When Ga6Te7I4 in Imm2 is calculated with r2SCAN, the magnetic moment is 0.00 μB/atom.

We ran r2SCAN+U on Ti2VO6 in I41/amd (remark: the magnetic order is undecided) and found that its largest atomic moment is 0.84 μB, its magnetisation is 0.11 T, its size of the spin polarisation at Fermi level is 100 % and its lead of parallel spins over the best other order is 0.0 meV per magnetic atom.

When CdZnS2 in Pna21 is calculated with r2SCAN+rVV10, the density is 4.57 g/cm³, the energy above competing phases is 4 meV/atom and the cohesive energy is 3.17 eV/atom.

We ran HSE06 on ScHoO2Br2 in Pmmn (remark: 4f levels left out) and found that its calculated least direct gap is 4.42 eV.

When Ni2Si3B in R3m is calculated with r2SCAN, the formation energy is -0.14 eV/atom.

When Mn2YBaO6 in Pmma is calculated with PBE, the volume is 11.7 Å³/atom. In the lab, Mn2YBaO6 (P2) shows a volume of 11.58 Å³/atom (diffraction).

We ran r2SCAN+U on WMn2F7 in C2 and found that its magnetic moment is 0.00 μB/atom.

When PdAcYSe2S in Cmcm is calculated with r2SCAN, the formation energy is -1.97 eV/atom.